{"compound": "CrNiSi", "space_group": "Pnma", "system": "spins parallel", "method": "DFT-PBEsol", "cell length a [Å]": 5.673, "b lattice parameter [Å]": 3.580, "length of lattice vector c [Å]": 6.814, "crystal density [g/cm^3]": 6.661, "mean distance to the closest neighbouring atom [Å]": 2.306, "lab value": "CrNiSi (Pnma): a = 5.667, b = 3.613, c = 6.887 Å (powder, Guinier X-ray diffraction, on the paper's own axes)"}
{"compound": "GeMnO4Rb", "space_group": "#33", "method": "PBE+U", "cell length a [Å]": 8.744, "b lattice parameter [Å]": 9.737, "length of lattice vector c [Å]": 5.400}
{"compound": "anti-ThCr2Si2-type BiDy2O2", "system": "under an applied pressure of 5 GPa", "method": "DFT-PBEsol", "cell length a [Å]": 3.779, "length of lattice vector c [Å]": 12.88, "crystal density [g/cm^3]": 10.21, "mean distance to the closest neighbouring atom [Å]": 2.433, "shortest Dy–neighbor distance in the first coordination shell [Å]": 2.190, "maximum first-shell Dy–neighbour separation r_max [Å]": 2.190, "lab value": "BiDy2O2 (ThCr2Si2 type, I4/mmm) at ambient pressure: a = 3.882, c = 13.27 Å (polycrystal, nominal O amount 1.4, powder XRD Rietveld)"}
{"compound": "V11Co", "space_group": "Immm", "system": "-2.4% uniaxial strain along [001]", "method": "DFT-r2SCAN", "cell length a [Å]": 4.302, "b lattice parameter [Å]": 5.957, "length of lattice vector c [Å]": 12.01, "crystal density [g/cm^3]": 6.681, "mean distance to the closest neighbouring atom [Å]": 2.481, "shortest V–neighbor distance in the first coordination shell [Å]": 2.479}
{"compound": "Zr3ReAl3Si2", "space_group": "P-62m", "system": "+1% uniaxial strain along [0001]", "method": "DFT-r2SCAN", "cell length a [Å]": 6.584, "length of lattice vector c [Å]": 4.152, "crystal density [g/cm^3]": 6.360, "mean distance to the closest neighbouring atom [Å]": 2.657, "shortest Si–neighbor distance in the first coordination shell [Å]": 2.573, "maximum first-shell Si–neighbour separation r_max [Å]": 2.854}
{"compound": "SrRhAg2F8", "space_group": "I-4m2", "system": "at 6 GPa", "method": "DFT-r2SCAN", "cell length a [Å]": 5.388, "length of lattice vector c [Å]": 10.62, "crystal density [g/cm^3]": 6.014, "mean distance to the closest neighbouring atom [Å]": 2.179, "shortest Sr–neighbor distance in the first coordination shell [Å]": 2.420, "maximum first-shell Sr–neighbour separation r_max [Å]": 2.420}
{"compound": "Li2MgS2Se2Si", "space_group": "#1", "method": "DFT-PBEsol", "cell length a [Å]": 5.517, "b lattice parameter [Å]": 5.532, "length of lattice vector c [Å]": 6.818, "crystal density [g/cm^3]": 2.782, "mean distance to the closest neighbouring atom [Å]": 2.285}
{"compound": "In7Te10", "space_group": "#155", "system": "under an applied pressure of 6 GPa", "method": "DFT-r2SCAN", "cell length a [Å]": 14.20, "length of lattice vector c [Å]": 18.32, "crystal density [g/cm^3]": 6.477, "mean distance to the closest neighbouring atom [Å]": 2.726, "shortest Te–neighbor distance in the first coordination shell [Å]": 2.691, "maximum first-shell Te–neighbour separation r_max [Å]": 2.820, "lab value": "In7Te10 (R32) at ambient pressure: a = 14.873, c = 18.91 Å (diffraction)"}